Simulation summary

compound & space group & case & expt. & functional & computed minimum direct band gap [eV] \\
\hline
Pb4Zn2SeTe5 & Pm & - & - & HSE06@PBE & 1.392 \\
ordered GaP0.75As0.25 & Amm2 & P = 3 GPa & - & PBE0@PBE & 2.807 \\
rhombohedral rubidium germanium triiodide & R3m & - & - & GW (G0W0@PBE) & 1.473 \\
ordered AlP0.5As0.5 & P3m1 & - & - & B3PW91 & 3.001 \\
Pb3SnTi2O9 & P4/mmm & - & - & PBE & 1.784 \\
beta-Si3N4 & P63/m & - & Si3N4 (cubic spinel, Fd-3m): band gap 4.8 eV (powder, soft X-ray absorption and emission spectroscopy) & PBE & 4.446 \\
BaPbTi2O6 & Fm-3m & P = 12 GPa & - & AM05 & 1.970 \\
KHF2 (potassium hydrogen fluoride) & I4/mcm & biaxial ε_∥ = -1.2%, (110) plane & - & LDA & 7.378 \\